{"formula": "tetragonal perovskite strontium hafnate", "case": "C substitutional on O (CO) (6-fold site), 1 out of 18", "xc": "PBEsol", "substitution energy E_sub [eV]": 9.17}
{"formula": "Cu4Sr3BaO6", "sg": "P1", "xc": "MACE-MPA-0+D3(BJ) (machine-learned potential)", "compression modulus [GPa]": 52}
{"formula": "monoclinic BiBa2SbO6", "xc": "PBEsol", "cell volume per atom [Å3/atom]": 15.6, "experiment": "volume 15.54 Å³/atom (diffraction)"}
{"formula": "In2Ru2LaB", "sg": "P4/mmm", "case": "neutral He interstitial (He(i)), simulation box of 24 atoms", "xc": "vdW-DF3-opt2", "electronic DOS in a window of about ±0.4 eV centered on the Fermi energy [states/eV per atom]": 0.443}
{"formula": "V2AlN", "sg": "P63/mmc", "case": "neutral V vacancy, 32-atom cell, from the pure elements", "xc": "r²SCAN+D3(BJ)-ATM", "formation energy E_f [eV]": 1.99}
{"formula": "CaRbCsCl4", "sg": "I4mm", "case": "(100) slab, 5.3 Å thick film", "xc": "r2SCAN", "mean nearest-neighbour distance [Å]": 2.870, "film thickness measured between the outermost atomic centers [Å]": 3.290, "shortest interatomic distance [Å]": 2.654}
{"formula": "M-type GdTaO4", "sg": "C2/c", "case": "(010) surface, 16.5 Å film", "xc": "PBEsol", "surface energy σ [J/m^2]": 1.41}
{"formula": "SnAuPd3", "sg": "C2/c", "xc": "HSE06", "calculated electronic band gap [eV]": 0.00}
{"formula": "BaAg2Ga3", "sg": "P6/mmm", "xc": "HSE12s", "electronic DOS in a window of about ±0.4 eV centered on the Fermi energy [states/eV per atom]": 0.348}
{"formula": "AlInO3", "sg": "R3", "case": "Sn substitutional on Al (SnAl) (site 2 of 2), 1 out of 8", "xc": "r2SCAN", "substitution energy E_sub [eV]": 5.52}
{"formula": "Ga2Te2BrI", "sg": "Cm", "case": "neutral Te antisite on the I site (TeI), 36 atoms per supercell, pure elements as reference", "xc": "PET-OMat-S+D3(BJ) (machine-learned potential)", "formation energy E_f [eV]": 1.77}
{"formula": "NiSiP2", "sg": "P3m1", "case": "Sn substitutional on Si (SnSi), x_Sn = 11.1%", "xc": "r2SCAN", "electronic DOS in a window of about ±0.4 eV centered on the Fermi energy [states/eV per atom]": 0.363}
{"formula": "Nb2ScYO8", "sg": "C2", "xc": "HSE06", "calculated largest Eg near the Fermi energy [eV]": 4.986, "calculated E_LUMO − E_HOMO [eV]": 4.986}
{"formula": "AlNaSe2", "sg": "C2/c", "case": "(010) slab, 13.2 Å thick film", "xc": "HSE06", "mean nearest-neighbour distance [Å]": 2.540, "film thickness measured between the outermost atomic centers [Å]": 11.78, "shortest interatomic distance [Å]": 2.393}
{"formula": "Ti3FeIr2", "sg": "P4/mmm", "xc": "HSE12", "electronic DOS in a window of about ±0.4 eV centered on the Fermi energy [states/eV per atom]": 0.319}
{"formula": "Ru2LaSiAs", "sg": "I4mm", "case": "(100) slab, 8.4 Å thick film", "xc": "r2SCAN", "electronic DOS in a window of about ±0.2 eV centered on the Fermi energy [states/eV per atom]": 0.457}